1. ordered TiP0.5Sb0.5 [P63/mmc, #194], uniaxially strained by -1% along [11-20]: r2SCAN optical reflectivity at a wavelength of 589 nm 43.10 %, refractive index at a wavelength of 589 nm 3.135, extinction coefficient at 589 nm 2.223, refractive index at a wavelength of 193 nm 1.808, extinction coefficient at 193 nm 2.296
2. Ag3PO4 [P-43m, #215]: optPBE-vdW cell volume per atom 14.9 Å³ per atom; vs measured: Ag3PO4 (P-43n): volume = 13.68 Å³/atom (diffraction)
3. LaZnGe [P63/mmc, #194], in the CaZnGe lattice: r2SCAN single-crystal elastic constant C33 121.9 GPa, single-crystal elastic constant C44 71.37 GPa, Poisson's ratio νH in the Hill approximation 0.239, polycrystalline P-wave velocity 5.078 km/s, transverse sound velocity vt of the polycrystalline aggregate 2.975 km/s, θD^el 352.5 K
4. TaSn2S6 [R-3, #148], [11-20]–[0001] shear strain: +2.25%: r²SCAN+rVV10 average nearest-neighbor distance 2.497 Å, shortest Ta–neighbor distance in the first coordination shell 2.469 Å, longest center-to-vertex distance in the Ta coordination polyhedron 2.471 Å
5. Sc2NiAl4Ge2 [I4/mmm]: PET-OMat-S (machine-learned potential) single-crystal elastic constant C44 44.84 GPa, Poisson's ratio νH in the Hill approximation 0.259, polycrystalline P-wave velocity 6.094 km/s, transverse sound velocity vt of the polycrystalline aggregate 3.478 km/s, θD^el 445.8 K
6. LaSc6InN8 [C2/m]: PET-OMAD-S (machine-learned potential) E_f -1.55 eV atom⁻¹
7. Cu6AuSn [P-6m2]: HISS N(E) within ~0.2 eV of EF 0.255 states/eV per atom
8. ordered AlZrTe0.5Se0.5 [P4mm, #99], (110)-plane biaxial strain: +2%: OFR2 (remark: doubtful) refractive index at a wavelength of 589 nm 2.703
9. Sr3FeNb2O9 [P-3m1]: r2SCAN E_f -2.98 eV atom⁻¹
10. ScAlBr6 [Fm-3m]: TASK (remark: doubtful) harmonic average of the effective mass of holes over crystal directions 1.089 mₑ
11. C4H6N6O3 [C2/c], +2.4% biaxial strain in the (001) plane: r²SCAN+D3(BJ) cell volume per atom 9.6 Å³ per atom; vs measured: unstrained C4H6N6O3 (C2/c): volume = 9.76 Å³/atom (100 K, diffraction)
12. Sc2Te3 [Fddd, #70], [100]–[001] shear strain: +2.4%: PET-OMAD-S (machine-learned potential) energy relative to the unstrained structure 1.559 meV/atom, shear stress τ 0.736 GPa
13. In7AsSb6 [I-4m2]: LDA (remark: doubtful: it includes the strain energy of another functional's geometry) E_f -0.08 eV atom⁻¹
14. VW3S7Te [P3m1]: r²SCAN+D3(BJ) E_f -0.88 eV atom⁻¹
15. Mo3Se4Te2 [P3m1, #156], at p = 4 GPa: HSE06+D3 cell parameter a 3.288 Å, cell parameter along the c axis 19.74 Å, ρ 7.715 g/cm3, average nearest-neighbor distance 2.555 Å, shortest Te–neighbor distance in the first coordination shell 2.657 Å, longest center-to-vertex distance in the Te coordination polyhedron 2.657 Å
16. Sc2Ag2Cu2CdIn [P-4m2]: PET-MAD-S 1.6 (machine-learned potential) cell volume per atom 17.7 Å³ per atom
17. Co2Pb5 [R-3m, #166]: HSE06 N(E) within ~0.2 eV of EF 0.401 states/eV per atom
18. MnP-type PdSi, uniaxially strained by +2.25% along [010]: mTASK N(E) within ~0.2 eV of EF 0.197 states/eV per atom
19. Cd6TeS5 [P31m, #157]: Stillinger-Weber (force field) (remark: without LO-TO splitting) highest Γ-point phonon frequency 376 cm⁻¹
20. Li2CaPbCl6 [R3, #146], uniaxially strained by +1.5% along [0001]: r²SCAN-L CBM effective mass 1.23 mₑ
21. ordered LiIn0.5Ga0.5Se2 [I-42m, #121]: HSE06 (remark: doubtful: it relaxed to a cell whose proportions differ from the given one's by over 8%) wavenumber of the lowest-lying optical phonon at the Brillouin zone centre (negative if imaginary) 55.89 cm⁻¹
22. MoNi7 [Fm-3m, #225]: PBEsol magnetic moment per atom 0.19 Bohr magnetons per atom
23. Ba2Cu2MnO2Se2 [I4/mmm, #139]: PBEsol magnetic moment per atom 0.47 Bohr magnetons per atom
24. EuSi2 [I41/amd, #141]: PBEsol+SOC N(E) within ~0.2 eV of EF 0.883 states/eV per atom, maximum local spin moment 6.411 Bohr magnetons, maximum absolute m_orb over all atomic sites 0.333 Bohr magnetons
25. LiH4PCO3 [P21/c, #14], +2.4% uniaxial deformation along [010], cell otherwise fixed: r²SCAN+D3(BJ) calculated bandgap 6.40 eV
26. Ir8Ni [I4/mmm], +2% biaxial strain in the (110) plane: SCAN N(E) within ~0.2 eV of EF 0.984 states/eV per atom, energy relative to the unstrained structure 21.31 meV/atom, average of the two in-plane principal stresses (tension taken as positive) 12.38 GPa
27. C22H12S4 [P-1, #2]: r²SCAN+rVV10 (remark: doubtful: the cell isn't fully relaxed) harmonic average of the effective mass of holes over crystal directions 3.776 mₑ
28. Rh2NiAg3 [C2/m, #12]: HSE06 N(E) within ~0.2 eV of EF 0.332 states/eV per atom, spin polarization near the Fermi level -30.39 %, maximum local spin moment 1.113 Bohr magnetons
29. MnTcF6 [Fm-3m, #225], FM state: r²SCAN0 magnetic moment per atom 0.25 Bohr magnetons per atom
30. Pt2CuZn [Pmmm, #47]: WC E_f -0.36 eV atom⁻¹
31. In2Au2Sn [P3m1]: PET-MAD-S 1.6 (machine-learned potential) single-crystal elastic constant C11 77.46 GPa, single-crystal elastic constant C12 67.12 GPa, single-crystal elastic constant C13 47.31 GPa, single-crystal elastic constant C33 67.77 GPa, single-crystal elastic constant C44 9.78 GPa
32. MgIr2O6 [P42/mnm, #136]: MACE-MPA-0 (machine-learned potential) single-crystal elastic constant C44 76.90 GPa, Poisson's ratio νH in the Hill approximation 0.342